Simulation summary

Compound, Space group, observed, Theory, Remark, Formation energy per atom [eV atom⁻¹]
Ir2V, I41/amd, -, LDA, doubtful: it includes the strain energy of another functional's geometry, -0.5
Al2Ta3C, P4132, -, LDA, -, -0.5
AlBa2LiS4, P21/m, -, HSE06, -, -1.9
ScNi2Pt3, Cmmm, -, PBEsol, -, -0.5
Mo4Se6TeS, P1, -, r2SCAN+SOC, doubtful: it includes the strain energy of another functional's geometry, -0.6
ZnSiO3, Pnma, ZnSiO3 (phase not stated): formation enthalpy = -1263 kJ/mol (298 K), PBEsol, -, -2.1
Zn3Au3Ti, R-3, -, r2SCAN, doubtful, -0.2
Ag2In2STe3, C2, -, vdW-DF2, -, -0.3
Ag2SeO4, Fddd, formation enthalpy = -94.7 kcal/mol (298 K), PBEsol, doubtful: it relaxed to a cell whose proportions differ from the given one's by over 8%, -0.4
Al2Sr3Ge4, C2/m, -, PET-OMAD-S (machine-learned potential), -, -0.5
ReWMo3S9Te, Cm, -, r2SCAN+D3(BJ), -, -0.8
LaCuIn, P-62m, -, AM05, doubtful: it includes the strain energy of another functional's geometry, -0.4
RhNiP, P4/nmm, -, BEEF-vdW, -, -0.6
ordered In0.5Ga1.5S3, P1, -, r2SCAN, -, -0.8
α-NiMoO4, C2/m, formation enthalpy = -251.3 kcal/mol (298 K), vdW-DF-cx, doubtful: it includes the strain energy of another functional's geometry, -1.7
Pd3Ta, P63/mmc, Pd3Ta (I4/mmm): formation enthalpy = -144.4 kJ/mol (direct synthesis calorimetry at 1473 K), GAM, doubtful: it includes the strain energy of another functional's geometry, -0.3
PbGe3Si14C2, Pm, -, HSE06, doubtful: it includes the strain energy of another functional's geometry, 0.3
Cu4Ge2Se5S, P1, -, SevenNet-0+D3(BJ) (machine-learned potential), -, -0.2
Al4AgNi3, P4/mmm, -, SevenNet-l3i5 (machine-learned potential), -, -0.5
Al4Co5Cr, P4/mmm, -, r2SCAN, doubtful: it includes the strain energy of another functional's geometry, -0.4
GaIn4Hf2, P4/mbm, -, OFR2, doubtful: it includes the strain energy of another functional's geometry, -0.3
VRh3, Pm-3m, -, SevenNet-0 (machine-learned potential), -, -0.3
TlFeO3, R-3, -, r2SCAN, not the ground state, -1.1
Zr2TiN2, C2/m, -, r2SCAN-L, doubtful: it includes the strain energy of another functional's geometry, -1.6
Y5PtSe4, I4/mmm, -, r2SCAN, -, -1.9
ordered Hf0.75Ti0.25Se2, P-3m1, -, optPBE-vdW, -, -1.3
ZnRh2Mo, P4/mmm, -, TM, doubtful: it includes the strain energy of another functional's geometry, -0.3
Ti4Hf3CN6, R3m, -, PBEsol, -, -1.8
CuPdHf, I4mm, -, BLYP, doubtful: it includes the strain energy of another functional's geometry, -0.5
Lu5Ir2, C2/c, -, PBEsol, -, -0.7
Ag4Pt2Cu3, Fmm2, -, r2SCAN, -, 0.0
Nb2Hf2CN2, Imm2, -, HSE06, doubtful: it includes the strain energy of another functional's geometry, -1.1